First-principles data

YBi3Mo4N12 in C2 by PET-OMAD-S (machine-learned potential) -> volume per atom 15.3 Å³/atom
Na6O2ClBr in Cmmm by DFT-r2SCAN -> volume per atom 18.2 Å³/atom
RbK4AuAs2 in R-3m by MACE-MPA-0 (machine-learned potential) -> volume per atom 33.2 Å³/atom
MnFe3 in R-3m, [0001] axis strained uniaxially by -1.2% by DFT-PBEsol -> volume per atom 10.7 Å³/atom
Ga6PAs5 in Cm, ε_biax = -1% in the (010) plane by DFT-PBEsol -> volume per atom 21.9 Å³/atom
Mg3Y3AuSi2 in P-62m by PET-MAD-S 1.6 (machine-learned potential) -> volume per atom 21.7 Å³/atom
Ir4Pt6Ni2CuAu3 in P1, pressure: 1.5 GPa by DFT-PBEsol -> volume per atom 14.3 Å³/atom
WIn8 in I4/mmm by DFT-HSE06 -> volume per atom 23.5 Å³/atom
ZrNbSe2Te2 in P3m1 by BEEF-vdW -> volume per atom 27.4 Å³/atom
Ta2Co in I4/mcm, ε_biax = +2% in the (110) plane by PET-MAD-S 1.6 (machine-learned potential) -> volume per atom 15.6 Å³/atom; vs observed: unstrained Ta2Co (I4/mcm): volume = 15.49 Å³/atom (diffraction)
Xe (xenon) in P63/mmc, pressure: 6 GPa by rev-vdW-DF2 -> volume per atom 38.5 Å³/atom
SrHOCl in C2/m by DFT-PBEsol -> volume per atom 18.2 Å³/atom
Hg3GeO4 in P1 by MACE-MPA-0+D3(BJ) (machine-learned potential) -> volume per atom 17.9 Å³/atom
Ca3PBrCl2 in P4/mmm by BLYP -> volume per atom 28.9 Å³/atom
Fe3InSn2 in P6/mmm, pressure: 12 GPa by DFT-PBEsol -> volume per atom 15.9 Å³/atom
orthorhombic silicon(IV) sulfide by HSE06+D3 -> volume per atom 26.1 Å³/atom; vs observed: volume = 24.65 Å³/atom (diffraction)